At the HSEsol level, BaAu$_4$Bi$_4$ (I4/m) (on the lattice of CaAu4Bi4) shows a calculated bandgap of 0.0 eV.
According to vdW-DF2, TaTiMo5Pd (Immm) has a calculated bandgap of 0.0 eV.
According to HISS, C$_{18}$H$_8$N$_4$O$_2$ (C2/m) (at 1 GPa) has a calculated bandgap of 2.9 eV.
At the HISS level, C10H12As2O8S2 (P-1) shows a calculated bandgap of 2.0 eV.
According to PBEsol+D3(BJ), chalcopyrite zinc germanium arsenide (+1% biaxial strain in the (100) plane) (remark: doubtful: the gap is so narrow that the bands may be crossed or inverted) has a calculated bandgap of 0.1 eV. Measurements on unstrained ZnGeAs2 (I-42d) find a band gap of 1.15 eV.
According to r2SCAN+rVV10, LaCoPtSi$_2$ (P4/nmm) (on the lattice of LaIrPtSi2) has a calculated bandgap of 0.0 eV.
According to DD-r2SCANH, Mg$_3$Hg$_2$Se$_2$Te$_3$ (Imm2) has a calculated bandgap of 1.6 eV.
According to r2SCAN, Sr3Sc2O6 (I4/mmm) has a calculated bandgap of 3.0 eV.
According to PBEsol+DMFT, TiNi$_3$Si$_2$ (P$\bar{6}$m2) (on the lattice of VNi3Si2) has a calculated bandgap of 0.0 eV.
At the PBEsol+SOC level, Hf$_2$MoPt (P4/mmm) shows a calculated bandgap of 0.0 eV.
According to HISS, Ir$_4$Pt$_6$Ni$_2$CuAu$_3$ (P1) has a calculated bandgap of 0.0 eV.
According to HSE06+D3(BJ), Hf4Pd4BiSb3 (Fmm2) has a calculated bandgap of 0.0 eV.
At the sX-LDA level, a 2D slab of Ge$_2$Bi$_2$Se$_5$ shows a calculated bandgap of 0.9 eV.
At the LDA level, bismuth iridate pyrochlore (+1.5% biaxial strain in the (111) plane, other dimensions held) shows a calculated bandgap of 0.0 eV. In the lab, unstrained Bi2Ir2O7 (Fd-3m) shows a band gap of 0 eV (a metal, no gap).
At the M05-2X level, Rb2PbBr4 (C2/m) (on the lattice of Rb2PbI4) shows a calculated bandgap of 6.0 eV.
According to HSE06, Mo$_4$Te$_5$S$_3$ (Cm) has a calculated bandgap of 1.1 eV.
According to HSE06, Ag2TiN2 (P-3m1) has a calculated bandgap of 0.0 eV.
According to r2SCAN0, BeAg₂HfS₄ (I4̄2m, #121) has a calculated bandgap of 3.9 eV.
At the SCAN+rVV10 level, Co$_5$PdGe$_3$ (Amm2) shows a calculated bandgap of 0.0 eV.
According to HSE06, MgHg2ZnTe4 (P-4m2) (-1% uniaxial strain along [001]) has a calculated bandgap of 1.1 eV.
At the MS0 level, Zr$_4$N$_5$ (I4/m) shows a calculated bandgap of 0.0 eV.
According to optB88-vdW, PbGe$_2$SeTe$_2$ (Immm) has a calculated bandgap of 0.5 eV.
According to rVV10, CS$_2$ (carbon disulfide) (Cmce) (at 0.5 GPa) has a calculated bandgap of 2.5 eV.
At the HSE03 level, Ba$_4$Sn$_3$Ge$_9$ (Cm) (+1.6% uniaxial strain along [001], other dimensions held) shows a calculated bandgap of 0.0 eV.
According to rev-vdW-DF2, TiSn$_4$S$_{10}$ (P$\bar{3}$m1) has a calculated bandgap of 0.5 eV.
At the revTPSS level, Hg$_4$S$_2$SeTe (P$\bar{4}$m2) shows a calculated bandgap of 0.0 eV.
At the HSE06 level, CuAl$_4$Sb$_4$Te (Cm) shows a calculated bandgap of 0.0 eV.
According to WC, Nb2MoCu (P4/mmm) has a calculated bandgap of 0.0 eV.
At the HSE06 level, ScSiO (R-3m) (on the lattice of YSiO) shows a calculated bandgap of 0.8 eV.
At the r2SCAN+rVV10 level, AlB$_4$Sb$_3$P$_2$ (Fmm2) shows a calculated bandgap of 0.0 eV.
At the PBEsol level, Fe$_3$B (triiron boride) (I$\bar{4}$2m) (-2.4% biaxial strain in the (100) plane) shows a calculated bandgap of 0.0 eV.
At the LDA level, Ti$_2$Co$_3$NiSiGe$_3$ (P1) (+1% uniaxial strain along [100]) shows a calculated bandgap of 0.0 eV.